DFT results

CoTi2Cu2 (P-3m1); MACE-MPA-0 (machine-learned potential); lowest zone-centre optic mode frequency (negative when imaginary) 28.44 cm-1
Pb2Cu2Cr2TeS5 (Pm); r2SCAN; cell volume per atom 20.7 Å3/atom
Y3Sc3AsSe5 (Cm); LDA (remark: doubtful: it includes the strain energy of another functional's geometry); enthalpy of formation -1.82 eV per atom
Hf4TaC5 (I4/m); PET-OMat-S (machine-learned potential) (remark: without LO-TO splitting); highest-frequency Γ mode without LO–TO splitting 629 cm-1
Na2HgMnCl6 (R3); rMS-RPBEl (remark: doubtful); hole conductivity effective mass (directional harmonic mean) 1.427 m₀
InS (Pnnm); PBEsol; cell volume per atom 23.1 Å3/atom; vs measured: volume = 23.29 Å³/atom (diffraction)
BaCuSO (Pmmm), -1.5% uniaxial strain along [001]; PBEsol+DMFT; calculated electronic band gap 0.00 eV
Cd3Sn2SeTe4 (Imm2); mTASK; density of electronic states g(E) within roughly 0.2 eV on either side of the Fermi level 0.161 states/eV per atom